Calculated properties

Pt2GaSb (space group Pmn2_1) by TPSS (remark: doubtful: it includes the strain energy of another functional's geometry) => E_f -0.49 eV per atom
Ge7Si (space group P3m1) by GGA-PBEsol => lattice parameter a 3.979 Å, c 13.06 Å, mass per unit volume 4.975 g/cm³, average nearest-neighbor distance ⟨dNN⟩ 2.429 Å
BN, two-dimensional structure, biaxial in-plane strain ε = +0.75% by non-SCC DFTB+LJ (tight binding) (remark: without LO-TO splitting) => top zone-centre optical mode 1360 cm^-1
NaMnO2 (space group P-1), +1% strain along the [001] axis, no transverse cell relaxation by vdW-DF => highest spin moment of any atom 3.466 μB; vs experiment: unstrained NaMnO2 (P-1): ordered moment = 2.92 μB (for Mn, neutron powder diffraction)
Sc3InN4 (space group C2/m) by MACE-MPA-0 (machine-learned potential) => E_f -1.40 eV per atom
Hg2Mg3S4Se (space group R3m) by PET-MAD-S 1.6 (machine-learned potential) => elastic stiffness coefficient c44 15.55 GPa
W2MoN3 (space group P3m1), +2% biaxial strain in the (0001) plane by GGA-PBE => lattice parameter a 2.989 Å, c 18.90 Å, mass per unit volume 11.49 g/cm³, average nearest-neighbor distance ⟨dNN⟩ 1.988 Å, d_min(Mo–first shell) 1.976 Å, longest center-to-vertex distance in the Mo coordination polyhedron 2.065 Å
MgInAlO4 (space group R3m), +1% [1-100] uniaxial strain by GGA-PBEsol (remark: without LO-TO splitting) => top zone-centre optical mode 703 cm^-1
SnSe, two-dimensional structure, biaxial in-plane strain ε = +0.75% by MACE-MPA-0 (machine-learned potential) => strain energy per atom 0.824 meV per atom, mean in-plane 2D stress (positive = tensile) 0.364 N/m
SiGe3C4 (space group P-43m), (111) in-plane biaxial strain of +3% by LDA => calculated Eg (direct) 1.480 eV
WMoN2 (space group P-3m1), (10-10) in-plane biaxial strain of -1% by GGA-PBEsol => atomic volume 9.8 A^3/atom
trigonal Te (space group P3_121) by PET-OMat-S (machine-learned potential) (remark: doubtful: it relaxed to a cell whose proportions differ from the given one's by over 8%; without LO-TO splitting) => top zone-centre optical mode 133 cm^-1; vs experiment: highest zone-centre phonon = 142 cm⁻¹ (Raman)
Cs2LiSbCl6 (space group Fm-3m), at 4 GPa by GGA-PBEsol => calculated Eg (direct) 3.312 eV
vacancy-ordered double perovskite Rb2PtBr6 (space group Fm-3m), on the lattice of K2PtBr6 by GLLB-SC (remark: doubtful) => hole effective mass (harmonic mean over directions) 1.348 m_0
C15 HfCo2 (space group Fd-3m), +3% [001] uniaxial strain by GGA-PBE => atomic volume 13.8 A^3/atom; vs experiment: unstrained HfCo2 (Fd-3m): volume = 13.68 Å³/atom (diffraction)
In5P3As2 (space group Cm), +2.4% uniaxial strain along [010] by GGA-PBEsol => strain energy per atom 3.848 meV per atom, uniaxial stress (tension positive) 1.889 GPa